According to DFT (LDA), the (100) facet of CaZn₂Ge₂ (P4/nmm, no. 129) (4.2 Å thick layer) has a work function Φ of 4.25 eV. According to DFT (LDA), the (010) facet of TaNbP₂ (Imm2, no. 44) (10.0 Å thick layer) (remark: doubtful: it includes the strain energy of another functional's geometry) has a surface formation energy of 3.08 J m⁻². According to SevenNet-0 (machine-learned potential), η2-AlCu has a cell volume per atom of 14.0 Å^3/atom. In experiments on it, the volume is 14.03 Å³/atom (diffraction). According to DFT (LDA), Bi incorporated on the Se sublattice (Bi_Se) (next to 3 W) in TaWS₃Se (P3m1, no. 156) (site fraction 1/6) (remark: doubtful: it includes the strain energy of another functional's geometry) has a ΔE_sub of 2.34 eV.